Calculated properties

crystal & symmetry & case & method & remark & result & expt. \\
\hline
YGa2 & P6/mmm & - & HSE06 & - & ΔEf -0.74 eV/atom & formation enthalpy -204 kJ/mol (give or take 0.024, by direct synthesis calorimetry) \\
B2 caesium chloride & - & - & BLYP & - & clamped-ion dielectric permittivity ε(∞) 2.59 & electronic permittivity 2.63 (290 K) \\
PdCrO2 & R-3m & - & BLYP & - & ΔEf -1.51 eV/atom & - \\
L21 Ni2TiIn & - & - & optB88-vdW & - & a-axis length 6.112 Å & a = 6.099 Å (Cu2MnAl type) \\
β-germanium disulphide & - & - & HSE06 & - & volume 30.4 Å³ per atom & volume 25.78 Å³/atom (diffraction) \\
CsCl-type LaAg & Pm-3m & - & B3LYP & - & bulk modulus B 50 GPa & bulk modulus 48.9 GPa (270 K, from measured elastic constants) \\
Heusler Ru2VSi & - & - & r2SCAN & - & crystal cohesive energy 6.11 eV/atom & - \\
NaCl-type lanthanum mononitride & - & - & AM05 & - & vL 5.58 km/s; transverse sound speed cT 3.13 km/s; Debye temperature 394 K & Debye temperature 300 K (B1, calorimetric, computed per mole of metal atoms, not per mole of all atoms, low-temperature specific heat) \\
C54-titanium disilicide & - & - & MS2 & - & volume 13.9 Å³ per atom & volume 14.14 Å³/atom (diffraction) \\
ilmenite nickel titanium trioxide & - & - & RPBE & the highest polar mode's & frequency of the q = 0 transverse optical mode 626 cm⁻¹ & - \\
matlockite-type SrClF & P4/nmm & - & vdW-DF-cx & - & ΔEf -3.44 eV/atom & - \\
delafossite silver indium oxide & R-3m & - & PBE+D3 & - & computed minimum direct band gap 0.99 eV & smallest direct gap 3.0 eV (3-layer polytype, powder, diffuse reflectance) \\
tetragonal barium metatitanate & P4mm & - & rVV10 & - & ΔEf -3.35 eV/atom & formation enthalpy -1659.8 kJ/mol (298 K) \\
beta-cobalt monoaluminide & - & - & LAK & - & a-axis length 2.883 Å & a = 2.86 Å (CsCl type) \\
cubic Laves phase LaAl2 & Fd-3m & - & HSEsol & - & ΔEf -0.58 eV/atom & formation enthalpy -36.1 kcal/mol (298 K) \\
rocksalt sodium bromide & - & - & PBE+D3 & - & vL 3.53 km/s; transverse sound speed cT 2.02 km/s; Debye temperature 223 K & longitudinal speed of sound 3.33 km/s (298 K), transverse speed of sound 1.912 km/s (NaCl structure, polycrystal, derived from elastic constants and density, VRH average), Debye temperature 225 K (from elastic constants at 4.2 K) \\
c-zirconium(IV) oxide & - & - & B3LYP & - & frequency of the q = 0 transverse optical mode 234 cm⁻¹ & zone-centre TO phonon 354 cm⁻¹ (fluorite) \\
cobalt triantimonide & Im-3 & - & r²SCANh & - & bulk modulus B 95 GPa & bulk modulus 82 GPa (skutterudite, 298 K, 95% dense) \\
Li2ZnSnSe4 & Pc & - & PBE & - & volume 25.6 Å³ per atom & volume 24.45 Å³/atom (296 K, diffraction) \\
CdI2-type nickel ditelluride & - & - & revTPSS & - & vL 3.42 km/s; transverse sound speed cT 1.86 km/s; Debye temperature 213 K & - \\
caesium silver indium chloride double perovskite & - & r2SCAN+rVV10 optimized structure & r²SCANh & - & computed E_gap 2.32 eV & - \\
anatase titanium(IV) oxide & - & - & vdW-DF-cx & - & volume 11.4 Å³ per atom & volume 11.17 Å³/atom (diffraction) \\
K2EuSiSe5 & P21/c & - & optB88-vdW & - & ΔEf -1.16 eV/atom & - \\
rutile iron difluoride & - & - & HSEsol & - & C33 187 GPa; C44 36.3 GPa; C66 85.2 GPa & C33 173.2 GPa (298 K) \\